Computed values

Task: estimate the HSE06 result for tetragonal BaSrCa$_{2}$Se$_{8}$ (space group P422) (at the lattice parameters of BaSrCa$_{2}$Te$_{8}$).
Answer: calculated bandgap 1.62 eV

As measured, unstrained LaNiO3 (R-3c) has a band gap of 0 eV (a metal, no gap).
Task: estimate the vdW-DF3-opt1 result for LaNiO3 (space group R-3c) (-1.5% biaxial strain in the (0001) plane).
Answer: calculated bandgap 0.00 eV